Simulation summary

1. ordered AgIn₀.₅Ga₀.₅ (P4/mmm, tetragonal): rVV10 (remark: doubtful: it relaxed to a cell whose proportions differ from the given one's by over 8%) volume per atom 20.1 Å³/atom
2. ordered CaSn₂Se₀.₅S₂.₅ (Cmmm, orthorhombic): mBEEF E_f -0.98 eV per atom
3. RbAg₃Te₂ (P3̄m1, trigonal), (0001)-plane biaxial strain: +0.8%: r2SCAN volume per atom 36.7 Å³/atom [experimental value: unstrained RbAg3Te2 (C2/m): volume = 28.47 Å³/atom (diffraction)]
4. tau-MnAl (P4/mmm): HSE06 (remark: doubtful) volume per atom 15.2 Å³/atom
5. hexagonal La2O3 (P-3m1), +3.6% shear strain between [0001] and [11-20]: evGW0@r2SCAN calculated direct band gap 5.862 eV [experimental value: La2O3 (C-form, Ia-3): optical gap = 5.6 eV (film, onset of strong absorption, UV absorption edge)]
6. ordered In₀.₅Ga₀.₅Bi (Pmm2, orthorhombic): PBEsol (remark: without LO-TO splitting) top zone-centre optical mode 126 cm-1
7. HfZr3Se6Te2 (P3m1), +1.5% biaxial strain in the (0001) plane, other dimensions held: LDA density of electronic states g(E) within roughly 0.4 eV on either side of the Fermi level 0.243 states/eV per atom
8. ordered In₀.₈Ga₀.₂P₀.₄Sb₀.₆ (R3m, rhombohedral), (0001)-plane biaxial strain: -1%: r2SCAN (remark: without LO-TO splitting) top zone-centre optical mode 338 cm-1